DFT results

According to r²SCAN+U, triclinic Li$_{5}$Mn$_{3}$Ti$_{2}$O$_{10}$ in #2 has a formation energy of -2.51 eV per atom.
At the HSE06 level, chalcopyrite copper indium sulfide shows a formation energy of -0.64 eV per atom. Experimentally, CuInS2 (I-42d) has a formation enthalpy of -221.7 kJ/mol.
According to r2SCAN, monoclinic lithium metaborate (LiBO$_{2}$) in #14 has a formation energy of -2.55 eV per atom. As measured, it has a formation enthalpy of -1019.2 kJ/mol (monoclinic, 298 K).
At the r²SCAN+rVV10 level, orthorhombic barium digermanide (BaGe$_{2}$) in #62 shows a formation energy of -0.64 eV per atom.
At the r2SCAN level, orthorhombic FeSiB in #58 shows a formation energy of 0.04 eV per atom.
At the r2SCAN level, cubic ZnBe$_{3}$Te$_{4}$ in #215 shows a formation energy of -0.47 eV per atom.
At the r²SCAN+rVV10 level, monoclinic Ga$_{2}$GeBi$_{2}$ in #12 shows a formation energy of 0.17 eV per atom.
At the r2SCAN level, double perovskite bismuth nickel manganese oxide in #14 shows a formation energy of -1.49 eV per atom.
According to r²SCAN+rVV10, orthorhombic Sr$_{2}$BN$_{2}$F in #62 has a formation energy of -2.09 eV per atom.
At the r²SCAN+rVV10 level, InSbS3 in P21/m shows a formation energy of -0.52 eV per atom.
According to r²SCAN+U, triclinic Cu$_{7}$Mn$_{11}$O$_{24}$ in #1 has a formation energy of -1.58 eV per atom.
According to r²SCAN+rVV10, tetragonal CdZn$_{4}$Se$_{5}$ in #119 has a formation energy of -0.80 eV per atom.
According to r²SCAN+rVV10, monoclinic ZrSn$_{4}$Se$_{6}$ in #12 (without spin polarization) has a formation energy of -0.71 eV per atom.
According to r2SCAN, trigonal Sc$_{3}$Ir$_{2}$ in #164 has a formation energy of -0.93 eV per atom.
According to HSE06, SrAg2MnV2O8 in C2/c has a formation energy of -2.07 eV per atom.
According to r²SCAN+rVV10, rhombohedral SnAs$_{2}$S$_{6}$ in #146 has a formation energy of -0.14 eV per atom.
According to r2SCAN, tetragonal Zn$_{4}$BeS$_{5}$ in #82 has a formation energy of -1.02 eV per atom.
According to HSE06, CaFeSi2O6 in C2/c has a formation energy of -2.76 eV per atom. Experimentally, it has a formation enthalpy of -2843.4 kJ/mol, or -2.947 eV/atom (hedenbergite, 298.15 K).
At the LAK level, chalcopyrite ZnSiP2 in I-42d shows a formation energy of -0.44 eV per atom. Experimentally, it has a formation enthalpy of -123.9 kJ/mol.
At the r2SCAN level, Mg6SeS5 in C2/m shows a formation energy of -1.63 eV per atom.
According to r2SCAN, rhombohedral Li$_{2}$GeTeO$_{6}$ in #146 (without spin polarization) has a formation energy of -1.68 eV per atom.
According to r2SCAN, ScWTc2 in Fm-3m has a formation energy of -0.24 eV per atom.
According to r2SCAN, melilite-type dicalcium magnesium disilicate has a formation energy of -3.22 eV per atom. As measured, Ca2MgSi2O7 (P-421m) has a formation enthalpy of -3864.8 kJ/mol (akermanite, 298 K).
According to r²SCAN+rVV10, rock-salt SrS in Fm-3m has a formation energy of -2.49 eV per atom. Measurements on SrS (Fm-3m) find a formation enthalpy of -473 kJ/mol (298 K).